Sn2TiO4 [P42/mbc], Lu substituting for Ti, 1 in 4 / HSE06 / calculated largest energy gap near the Fermi level 1.732 eV / calculated highest occupied to lowest unoccupied eigenvalue gap 0.000 eV [experiment: Sn2TiO4 (P42/mbc): optical gap = 1.5 eV (roughly, the onset of the photovoltage, at an unstated temperature, by surface photovoltage spectroscopy, on a powder)]
Sc6Ru5Ag [Immm] / r2SCAN / unit-cell parameter a 4.572 Å / unit-cell edge length b 6.485 Å / lattice constant c 13.62 Å / density 7.261 g cm⁻³ / mean nearest-neighbour (NN) spacing 2.750 Å / separation of the closest pair of atoms 2.738 Å
Hf6YLa7 [Amm2, orthorhombic] / r2SCAN+SOC (remark: doubtful: it includes the strain energy of another functional's geometry) / energy relative to the composition-weighted average of Y4Hf3 and La4Hf3 in their I4/mmm forms -0.897 meV/atom
K2MnI5 [I4mm] / TM / hole eff. mass (directional harmonic avg.) 1.027 mₑ / largest on-site spin moment 3.876 μB
NiScGe [Pnma, orthorhombic] / PBEsol / density of states N(E) averaged over approximately EF ± 0.4 eV 0.512 states/eV per atom
Nb6Mo5Mn [Immm], neutral Mo vacancy (site 3 of 3), 24-atom cell / r2SCAN / density of states N(E) averaged over approximately EF ± 0.4 eV 0.757 states/eV per atom
Ga2AgAu4La [R-3m, rhombohedral], (11-20)-oriented surface, 11.1-Å-thick slab / PBEsol / calculated energy gap 0.00 eV
SnBa2Te3 [C2/c, monoclinic], (001)-oriented surface, 4.5-Å-thick slab / r2SCAN / electron affinity (EA) 2.96 eV
RuTaBa2O6 [P4/mmm, tetragonal], neutral interstitial C (C(i)), 30-site supercell / PBEsol / density of states N(E) averaged over approximately EF ± 0.4 eV 0.160 states/eV per atom / spin polarization near EF -25.52 % / total magnetic moment per cell 0.999 μB / largest on-site spin moment 0.409 μB
BaSbO2Cl [Cmcm], (100) surface, 11.6 Å film / MACE-MPA-0+D3(BJ) (machine-learned potential) / E_surf 1.01 J m-2
ZnSnS2 [P6_3mc, hexagonal], 2D sheet, number of layers: 4 / r2SCAN+rVV10 / cleaving energy 1.08 J m-2
Zn2SiO4-V [Imma], Cu substituting for Zn (site 2 of 3), 1 in 8 / AM05 (remark: doubtful) / calculated largest energy gap near the Fermi level 1.571 eV [experiment: undoped Zn2SiO4 (willemite, R-3): band gap = 5.4 eV]
β-GaSe [P63/mmc], Pd substituting for Ga, 1 in 16 / r2SCAN+D3(BJ) (remark: doubtful: the moment doesn't fit the electron count, so bands are partly filled on this k-mesh) / total magnetic moment per cell 0.778 μB / largest on-site spin moment 0.290 μB
caesium bromide (CsBr) [P6_3/mmc, hexagonal], (10-10)-oriented surface, 12.9-Å-thick slab / HSE12 / electron affinity (EA) 0.63 eV
InZn2AgSc4 [R-3m, rhombohedral], Mg atom occupying a Zn lattice site (Mg(Zn)), 1/8 substitution / HSE06 (remark: doubtful: it includes the strain energy of another functional's geometry) / substitution energy 0.54 eV
In3PdRh2Mg3 [P-62m, hexagonal], Cu atom occupying a Rh lattice site (Cu(Rh)), 1/6 substitution / r2SCAN / substitution energy 1.12 eV
Pt7Rh2 [P-31m, trigonal] / r2SCAN / unit-cell parameter a 4.788 Å / lattice constant c 6.776 Å / density 19.39 g cm⁻³ / mean nearest-neighbour (NN) spacing 2.745 Å / separation of the closest pair of atoms 2.745 Å
RbK2OsO4 [I-4m2] / WC / largest on-site spin moment 0.578 μB
Co3TeO6 [R3], Al substituting for Co (site 3 of 3), 1 in 12 / PBEsol+DMFT (remark: not the ground state) / largest local d moment surviving at long times in the paramagnet 2.852 μB / largest unscreened (instantaneous) d-shell local moment 2.885 μB
CaAu2Si2 [I4/mmm], (100) surface, 8.6 Å film / PBEsol+D3(BJ) / work function Φ 4.20 eV
Ag5Pt3 [R-3m, rhombohedral], Cu atom occupying an Ag lattice site (Cu(Ag)) (site 1 of 3), 1/20 substitution / r2SCAN+D3(BJ) / density of states N(E) averaged over approximately EF ± 0.4 eV 0.377 states/eV per atom
B1 chromium mononitride, (001)-oriented surface, 18.2-Å-thick slab / r2SCAN (remark: not the ground state) / mean nearest-neighbour (NN) spacing 2.064 Å / slab thickness between the outermost nuclei 16.75 Å / separation of the closest pair of atoms 2.007 Å
In3NP2 [P3m1, trigonal], neutral In vacancy (V(In)) (next to 1 N), 24-atom supercell under +0.8% (0001) biaxial strain ({111} of the parent cubic lattice) / PBEsol+D3(BJ) / total magnetic moment per cell 1.075 μB / largest on-site spin moment 0.304 μB
Ni5PdSe8 [I-4m2, tetragonal], neutral Ni vacancy (V(Ni)) (6-fold site), 28-site supercell / r2SCAN / average outward displacement of the defect's nearest neighbors -0.008 Å / largest displacement magnitude among host-lattice atoms 0.074 Å
Cu2TeBr6 [R-3], neutral Te-on-Cu antisite, 36-atom cell / HSE06+D3(BJ) / calculated largest energy gap near the Fermi level 1.413 eV / calculated highest occupied to lowest unoccupied eigenvalue gap 0.000 eV
plumboselite (Pb3SeO5), Te atom occupying a Se lattice site (Te(Se)), 1/4 substitution / HSE06 (remark: doubtful: it includes the strain energy of another functional's geometry) / substitution energy -0.20 eV
AlB2-type magnesium diboride / SevenNet-l3i5 (machine-learned potential) / heat of formation -0.13 eV atom⁻¹ [experiment: formation enthalpy = -55.66 kJ/mol, or -0.1923 eV/atom (calorimetry)]
NbZrSb [I4/mmm, tetragonal], neutral Sb vacancy (V(Sb)), 30-site supercell / PBEsol / density of states N(E) averaged over approximately EF ± 0.4 eV 0.658 states/eV per atom
ordered SrS0.2Se0.8 [I4/mmm, tetragonal], neutral Se vacancy (V(Se)) (site 2 of 2), 30-site supercell / HSE06 / calculated largest energy gap near the Fermi level 2.040 eV / calculated highest occupied to lowest unoccupied eigenvalue gap 0.518 eV / total magnetic moment per cell 0.000 μB / largest on-site spin moment 0.000 μB
HfZr4Se7Te3 [P3m1] / r2SCAN+D3(BJ) (remark: doubtful: the average over energy may be far from the value at the Fermi level itself, and can even change the other way) / density of states N(E) averaged over approximately EF ± 0.4 eV 0.197 states/eV per atom
Cu3Ru2NiCo [Imm2, orthorhombic] / PBEsol / heat of formation 0.22 eV atom⁻¹
Bi2Ge3O9 [P6_3/m, hexagonal], S atom occupying an O lattice site (S(O)) (next to 1 Ge), 1/18 substitution / r2SCAN / calculated largest energy gap near the Fermi level 3.462 eV / calculated highest occupied to lowest unoccupied eigenvalue gap 3.462 eV